DFT results

SrGeSSe [P4/mmm] by PET-MAD-S 1.6 (machine-learned potential) -> bulk modulus K 57 GPa
Mg2PtZn [Fm-3m] by r2SCAN -> volumetric mass density 7.978 g/cm^3, average nearest-neighbor distance 2.754 Å, unit cell dimension a 6.360 Å, mean distance between the zinc site and the 12 closest atoms 2.896 Å
hexagonal close-packed Al by r2SCAN -> DOS within ~0.2 eV of EF 0.385 states/eV per atom, ⟨vF⟩ 15.34 10⁵ m/s, orientationally averaged unscreened plasma frequency 12.73 eV, intraband plasma energy for polarisation parallel to the basal plane 12.47 eV, bare c-axis plasma frequency ωp,c 13.22 eV, bulk resistivity × MFP, directional mean 4.938 10⁻¹⁶ Ω m² [measured: Al (Fm-3m): plasma energy = 15 eV, plasma energy = 12.5 eV (by fitting optical data), plasma energy = 12.5 eV (298 K, intraband Drude strength, optical), product of resistivity and mean free path = 7.6 10⁻¹⁶ Ω m² (single crystal, by Fuchs' model, residual resistivity against thickness)]
Cu2GaBSe4 [I-4] by PET-OMAD-S (machine-learned potential) -> Hill shear modulus 35.71 GPa, E_Hill 93.20 GPa, max. Γ phonon freq. (computed cell) 537.7 cm-1, CuGaSe2–CuBSe2 mixing energy (I-42d endmembers as reference) 9.923 meV/atom, Hill-averaged Poisson ratio 0.305, vL (polycrystal) 4.709 km s⁻¹
FeRh3AlGa [I4/mmm] by PET-OMat-S (machine-learned potential) -> polycrystalline shear wave velocity 2.922 km s⁻¹, θD^el 406.9 K
ordered ScZr0.5Ti0.5Ag4 [I4/mmm] by PBEsol -> heat of formation -0.2 eV atom⁻¹
RhNi2Al3 [P4/mmm] by r²SCAN-L -> DOS within ~0.2 eV of EF 0.394 states/eV per atom
CuInSiTe4 [I-4] by MS0 -> conduction-band effective mass 0.23 m0
Sr3Sc2O7 [I4/mmm], fixed Ba3Sc2O7 cell by MACE-MPA-0 (machine-learned potential) -> minimum optical phonon frequency ω_min at the Γ point (imaginary modes negative) -70.24 cm-1
SiSe2 [P3_221] by r²SCAN+D4 -> atomic volume 25 Å³ per atom [measured: SiSe2 (Ibam): volume = 28.25 Å³/atom (diffraction)]
CaGa6 [P4/mmm], on the lattice of SrGa6 by HSEsol -> calculated E_gap 0.0 eV
ordered GaP0.75As0.25 [R-3m], fixed In4P3As cell by PBEsol -> calculated E_gap 0.0 eV [measured: GaP0.75As0.25 (alloy, F-43m): band gap = 2.12 eV (300 K, indirect, single-crystal epitaxial film, optical measurement)]